Benchmark for C10H4Cl5NO2S (P-1)

Volume. Calculations give 15.02 Å³/atom with r²SCAN+D3(BJ), 15.27 Å³/atom with HSE06+D3(BJ), 14.79 Å³/atom with rVV10, 16.78 Å³/atom with BEEF-vdW, 14.93 Å³/atom with rev-vdW-DF2 and 14.76 Å³/atom with r²SCAN+rVV10. In the lab it is 15.86 Å³/atom (294 K, diffraction).